DFT results

With PBEsol, we obtain for SnOS (P213) a polycrystalline shear modulus in the Voigt-Reuss-Hill approximation of 19.16 GPa, a Young's modulus (Voigt–Reuss–Hill average) of 54.28 GPa, an elastic tensor component C11 of 134.3 GPa, an elastic tensor component C12 of 95.37 GPa and an elastic tensor component C44 of 18.97 GPa.
With r2SCAN, we obtain for AlB2-type TaB2 (P6/mmm) (-1.2% uniaxial strain along [11-20]) an electron-phonon coupling strength λ of 1.096 and a mean free path le of conduction electrons at 300 K of 5.596 nm.
Calculations on YScInN3 (I4mm) with PBEsol yield a B0 of 178 GPa.
Calculations on cubic Ta-Co compound TaCo3 (Pm-3m) (keeping the TaIr3 lattice) with PBEsol yield a net magnetization of 0.46 μ_B/atom.
With PBEsol, we obtain for InAlPAs (P3m1) (-0.75% biaxial strain in the (0001) plane) an elastic tensor component C33 of 145.6 GPa, an elastic tensor component C44 of 27.33 GPa, a strain energy Es of 1.356 meV/atom, a half-trace of the in-plane stress tensor (compression negative) of -1.151 GPa, a Poisson's ratio (Hill) of 0.296 and a polycrystalline longitudinal sound velocity of 5.239 km s⁻¹.
Calculations on Zn3STe2 (I-4m2) with PET-MAD-S 1.6+D3(BJ) (machine-learned potential) yield a lowest optical-branch frequency at the BZ center (negative for an imaginary mode) of 56.48 cm^-1.
With r2SCAN, we obtain for bct Sn (I4/mmm) a resistivity–mean free path product in the basal plane of 5.775 10⁻¹⁶ Ω m² and a ρλ figure of merit for c-axis transport of 6.863 10⁻¹⁶ Ω m².
Calculations on cubic Au-Ga compound AuGa2 (Fm-3m) (at 5 gigapascals) with PBEsol yield a V/N of 17.9 A^3/atom. When AuGa2 (Fm-3m) at ambient pressure is measured, the volume is 18.57 Å³/atom (diffraction).